Computed values

[MS2] Au, Fe_Au, 1 in every 27 substituted (remark: doubtful): density of states within about 0.4 eV of the Fermi level = 0.352 states/eV per atom
[DFT-r2SCAN] L12 NiPt3 [Pm-3m]: lattice constant a = 3.851 Å
[DFT-PBE] PdNiGe2 [Pmn21], (100) surface, 3.5 Å film: work function = 4.80 eV
[MACE-MPA-0 (machine-learned potential)] Ti2Cu [I4/mmm], (001) surface, 5.3 Å film: surface energy = 2.19 J/m²
[PBE+D3] C, atomically thin sheet: work function = 4.22 eV
[DFT (LDA)] triclinic GaAlO3 [P1], V_Ga[0] (6-fold site), 30-atom supercell, referenced to the pure elements (remark: doubtful: it includes the strain energy of another functional's geometry): formation energy = 10.13 eV
[DFT-PBE] orthorhombic Zr3WRu2Si3 [Amm2], (010) slab, thickness t = 5.9 Å: mean distance to the nearest neighbour = 2.567 Å, distance between the film's outermost nuclei = 4.503 Å, shortest distance between two atoms = 2.411 Å
[PBE0@PBE] orthorhombic MgGeN2 [Pna21], (100) surface, 13.7 Å film: computed band gap = 3.42 eV; vs expt.: MgGeN2 (Pna21): band gap = 4.28 eV (film, optical transmittance)
[DFT (LDA)] trigonal WSSe [P-3m1], atomically thin sheet, layer count 3: computed band gap = 0.95 eV; vs expt.: WSSe (P3m1): optical gap = 1.9 eV (film, 1 layer, 0 K, photoluminescence)
[DFT-PBE] SnSiO4 [Cmmm], (010) surface, 6.5 Å film: ionization energy = 7.51 eV
[DFT-PBE] hexagonal TiSiC2 [P63mc], Ta_Ti, 1 in every 8 substituted: computed widest gap near the Fermi level = 1.156 eV, computed gap between filled and empty levels = 0.000 eV
[EAM (force field)] L10 NiPt, (110) slab, thickness t = 5.8 Å: surface energy = 2.48 J/m²
[DFT-PBE] trigonal Hf3SeS5 [P31m], atomically thin sheet, 1 ML: computed band gap = 1.20 eV; vs expt.: bulk Hf3SeS5 (alloy, P-3m1): band gap = 1.73 eV (300 K, optical absorption edge)
[PET-OMat-S (machine-learned potential)] orthorhombic Ag2O3 [Fdd2], V_O[0] (3-fold site), 30-atom supercell, Ag-rich conditions: formation energy = 0.80 eV
[DFT-PBEsol] cubic NiSbSe [P213], (001) slab, thickness t = 9.0 Å: density of states within about 0.2 eV of the Fermi level = 0.446 states/eV per atom
[revTPSS] orthorhombic BaSrNb2O6 [Cmmm], H_i[0], 30-atom supercell, referenced to the pure elements (remark: doubtful: it includes the strain energy of another functional's geometry): formation energy = 1.38 eV
[DFT-PBEsol] Ge6Si5C [P3m1], neutral Ge-on-Si antisite (site 5 of 5), 36-atom cell, from the pure elements: formation energy = 0.05 eV
[HSE06@PBE] trigonal ZrO2 [P-3m1]: computed widest gap near the Fermi level = 5.870 eV, computed gap between filled and empty levels = 5.870 eV; vs expt.: ZrO2 (phase not stated): band gap = 5.8 eV (indirect)
[PET-OMAD-S (machine-learned potential)] WZ AlAs: volume = 22.9 Å³ per atom; vs expt.: AlAs (F-43m): volume = 22.67 Å³/atom (diffraction)
[WC] orthorhombic NiSi [Pnma], (100) slab, thickness t = 10.3 Å: work function = 4.74 eV; vs expt.: NiSi (Pnma): work function = 4.82 eV
[DFT-PBE] AlN: volume = 10.7 Å³ per atom; vs expt.: volume = 10.43 Å³/atom (diffraction)
[DFT-PBE] cubic Sc2O3 [Ia-3], neutral Sc interstitial, 40-atom cell (remark: doubtful): net spin moment of the cell = 1 μB
[DFT-PBE] Ta2O5 [Cmmm], neutral Ta vacancy, under +1.5% of biaxial strain in the (001) plane, 42-atom cell: mean outward shift of the defect site's first shell of neighbours = 0.176 Å, largest shift of a host atom = 0.919 Å
[PET-MAD-S 1.6 (machine-learned potential)] hexagonal HfMoP [P-62m], (10-10) slab, thickness t = 5.9 Å: surface energy = 2.37 J/m²
[DFT-PBEsol] Au2O3 [Fdd2], (010) surface, 6.4 Å film: ionization energy = 6.55 eV
[AM05] orthorhombic WGeSi [Fmm2], Si_Ge[0] (next to 1 Ge, 4 Si and 5 W), supercell size: 27 atoms: density of states within about 0.4 eV of the Fermi level = 0.201 states/eV per atom
[DFT-r2SCAN] ZrTiSnSe6, I substituting for Se (next to 2 Sn and 1 Ti) in a sheet, 5.56% I: density of states within about 0.4 eV of the Fermi level = 0.172 states/eV per atom
[DFT (LDA)] tetragonal Sr2CuO4 [I4/mmm], (001) slab, thickness t = 18.1 Å (remark: doubtful): surface energy = 0.73 J/m²
[PW91] orthorhombic TaWSi4 [Cmmm], (010) slab, thickness t = 4.0 Å: density of states within about 0.2 eV of the Fermi level = 1.019 states/eV per atom
[DFT-PBEsol] α-Li2O, (111) slab, thickness t = 7.9 Å: electron affinity = 0.93 eV
[DFT-PBEsol] rhombohedral ordered Sn0.25Si0.75 [R3m], (11-20) slab, H-terminated 6.0 Å slab: distance between the film's outermost nuclei other than H = 4.221 Å, shortest distance between two atoms other than H = 2.347 Å
[DFT-r2SCAN] tetragonal LiAgGa2Te4 [I-4]: highest zone-centre vibration of the computed cell = 316.4 cm⁻¹, energy of mixing from AgGaTe2 and LiGaTe2 in the I-42d structure = -0.334 meV/atom